rhombohedral Co3Ge2Se2 [R-3m, no. 166] by MACE-MPA-0 (machine-learned potential) => volume per atom 15.0 Å³ per atom
tetragonal ordered Al0.5Ga0.5Ni3 [P4/mmm, no. 123] by DFT-r2SCAN => density ρ 8.453 g/cm³, nearest-neighbor distance averaged over all atoms 2.495 Å, unit cell dimension a 3.532 Å, cell length c 7.066 Å, average nearest-neighbor distance at the 12-coordinate Al site 2.495 Å
monoclinic Hf2WCo3AlGe2 [Pm, no. 6] by BEEF-vdW (remark: doubtful: it includes the strain energy of another functional's geometry) => formation energy per atom -0.32 eV per atom
orthorhombic NiCo3Si8 [Cmmm, no. 65], -0.8% isotropic strain within the (001) plane by GFN1-xTB (tight binding) => energy relative to the unstrained structure 0.977 meV/atom, avg. in-plane stress (+ = tension) -1.627 GPa
CsK2AsO4 [I-42m], +0.5% uniaxial strain along [110] by DFT-HSE06 => volume per atom 20.6 Å³ per atom
monoclinic Ba2Au6Tl5Pb [Pm, no. 6] by DFT-r2SCAN => volume per atom 26.6 Å³ per atom
CsK2MnO4 [I-42m] by DFT-HSE06 => formation energy per atom -1.58 eV per atom
Au5In4Bi [P3m1] by PET-OMAD-S (machine-learned potential) => second-order elastic constant C11 88.93 GPa, second-order elastic constant C12 87.23 GPa, second-order elastic constant C13 61.80 GPa, second-order elastic constant C33 93.94 GPa, second-order elastic constant C44 13.85 GPa
trigonal ordered Hf0.75Ti0.25P [P-3m1, no. 164] by DFT-HSE06 (remark: doubtful: it includes the strain energy of another functional's geometry) => total-energy difference E − E(ordered P3m1) 2.219 meV/atom
orthorhombic V6WFe [Amm2, no. 38], -0.5% isotropic strain within the (001) plane by DFT-r2SCAN => density of states within about 0.2 eV of the Fermi energy 1.084 states/eV per atom, energy relative to the unstrained structure 0.588 meV/atom, avg. in-plane stress (+ = tension) -1.106 GPa
monoclinic ZrPtSSe3 [Cm, no. 8] by r2SCAN+D3(BJ) => strong-absorption onset (α = 10 μm⁻¹) 1.355 eV, reflectivity at 589 nm 39.69 %, real refractive index (589 nm) 3.465, extinction coefficient at 589 nm 1.745, real refractive index (193 nm) 1.706, extinction coefficient at 193 nm 1.831
MnCoSi [I4mm], on the lattice of MnCoGe by DFT-PBEsol => magnetic moment 0.95 Bohr magnetons per atom
monoclinic ordered Cu2ZnSi0.5Ge0.5S4 [C2, no. 5] by PBEsol+D3(BJ) => calculated band gap Eg 0.92 eV
tetragonal triuranium silicide, +2.4% isotropic strain within the (100) plane by DFT-HSE06 (remark: doubtful: the average over energy may be far from the value at the Fermi level itself, and can even change the other way) => density of states within about 0.2 eV of the Fermi energy 1.022 states/eV per atom
Si3GeC6 [Cm], +2.4% uniaxial strain along [100] by GFN1-xTB (tight binding) => calculated band gap Eg 1.07 eV
tetragonal CrRh4RuAl2 [P4/mmm, no. 123] by DFT-PBEsol => formation energy per atom -0.43 eV per atom
rhombohedral ordered Cd0.2Zn0.8S0.4Se0.6 [R3m, no. 160], -1.2% isotropic strain within the (0001) plane by PET-OMat-S (machine-learned potential) => energy relative to the unstrained structure 2.437 meV/atom, avg. in-plane stress (+ = tension) -1.417 GPa
monoclinic BeCdHgS3 [Cm, no. 8] by DFT-HSE06 => density ρ 5.444 g/cm³, nearest-neighbor distance averaged over all atoms 2.257 Å, unit cell dimension a 13.00 Å, unit cell dimension b 3.853 Å, cell length c 5.652 Å, angle between the a and c axes of the conventional cell 115.7 deg
Ti4VC2N3 [R3m] by DFT-PBEsol => volume per atom 9.4 Å³ per atom
CuV3O8 [C2/m], -0.5% biaxial strain in the (010) plane by DFT-PBEsol (remark: doubtful) => energy relative to the unstrained structure 0.159 meV/atom, avg. in-plane stress (+ = tension) -0.379 GPa
monoclinic ordered Hf0.5Zr1.5NiGeSi [Cm, no. 8], under 5 GPa by DFT-PBEsol => density of states within about 0.2 eV of the Fermi energy 0.564 states/eV per atom
orthorhombic silver(I) dicyanamide [Pnma, no. 62], +2.4% isotropic strain within the (100) plane by DFT-r2SCAN => volume per atom 15.1 Å³ per atom [experiment: unstrained AgC2N3 (Pnma): volume 14.53 Å³/atom (diffraction)]
Bi6Se4S2Te3 [C2/m] by r2SCAN+D3(BJ) => electron effective mass m* 0.17 m0
cubic Cs2CuRhF6 [Fm-3m, no. 225] by LDA+U => electron effective mass m* 1.12 m0